[HSE06] inverse perovskite Ca3SnO: cell volume per atom = 23 Å3/atom [observed: volume = 22.59 Å³/atom (diffraction)]
[PBEsol] tetragonal Hf2ZrIn4 in P4/mbm, no. 127: cell volume per atom = 23 Å3/atom
[MACE-MPA-0 (machine-learned potential)] trigonal BaMgIn3Ga in P3m1, no. 156: cell volume per atom = 28 Å3/atom
[PBEsol] tetragonal CrAl4 in I4/m, no. 87: cell volume per atom = 14 Å3/atom
[SOGGA] monoclinic In5AlP4Sb2 in Cm, no. 8: cell volume per atom = 27 Å3/atom
[PBEsol] tetragonal Co4Ni5 in I4/mmm, no. 139: cell volume per atom = 10 Å3/atom
[OFR2] tetragonal Ir2ZnAl in P4/mmm, no. 123: cell volume per atom = 13 Å3/atom
[r²SCAN] cubic ErPdBi in F-43m, no. 216: cell volume per atom = 25 Å3/atom
[TPSS] monoclinic Ca2NbN3 in C2/c, no. 15: cell volume per atom = 16 Å3/atom
[PET-OMAD-S (machine-learned potential)] monoclinic Cu5AgAl9 in C2, no. 5: cell volume per atom = 14 Å3/atom
[SevenNet-l3i5 (machine-learned potential)] Nb4Mo in I4/m: cell volume per atom = 18 Å3/atom
[PBEsol] YScCu2Ga2 in P-3m1: cell volume per atom = 17 Å3/atom
[PBEsol] monoclinic Y2Zr2N3 in C2/m, no. 12: cell volume per atom = 15 Å3/atom
[PBEsol] monoclinic Mg8RuRh3Ir2Au2 in Pm, no. 6: cell volume per atom = 15 Å3/atom
[r2SCAN+SOC] MgWRh2 in P4/mmm: cell volume per atom = 15 Å3/atom
[PBEsol] InGaAsSb in P3m1: cell volume per atom = 28 Å3/atom
[PBEsol] monoclinic Pt2NiCu4 in C2/m, no. 12: cell volume per atom = 13 Å3/atom
[PBEsol] monoclinic ZnMoO4 in C2/c, no. 15: cell volume per atom = 11 Å3/atom [observed: ZnMoO4 (P-1): volume = 14.27 Å³/atom (diffraction)]
[PBEsol] trigonal RbLiGeF6 in P312, no. 149: cell volume per atom = 16 Å3/atom
[r²SCAN] monoclinic Sc4ZnSeS2 in P2/m, no. 10: cell volume per atom = 19 Å3/atom
[r2SCAN+rVV10] Ba5AuAg4 in P4/mmm: cell volume per atom = 32 Å3/atom
[PET-OMAD-S (machine-learned potential)] Nb3Se in Pm-3n: cell volume per atom = 17 Å3/atom
[r²SCAN] tetragonal ordered Sc2Te0.25S0.75 in I4mm, no. 107: cell volume per atom = 22 Å3/atom
[r²SCAN] cubic LiPtSn in F-43m, no. 216: cell volume per atom = 19 Å3/atom
[HSE06] tetragonal CsRbAu2S4 in P4/m, no. 83: cell volume per atom = 29 Å3/atom
[r²SCAN] orthorhombic Mn3FeZn2Al2 in Fmmm, no. 69: cell volume per atom = 13 Å3/atom
[r2SCAN+rVV10] Ca2Ni2GaC in Immm: cell volume per atom = 18 Å3/atom
[PET-MAD-S 1.6 (machine-learned potential)] hexagonal Mg6Y6Rh2Ag2ZnAu in P-6, no. 174: cell volume per atom = 23 Å3/atom
[HSE06] MgZn2S2Te in Imm2: cell volume per atom = 24 Å3/atom
[MACE-MPA-0 (machine-learned potential)] fluorite-type PtAl2 in Fm-3m, no. 225: cell volume per atom = 17 Å3/atom [observed: volume = 17.20 Å³/atom (diffraction)]
[r²SCAN] CaAgTeF in P4/nmm: cell volume per atom = 21 Å3/atom
[r²SCAN] Li4SrAs2 in R-3m: cell volume per atom = 19 Å3/atom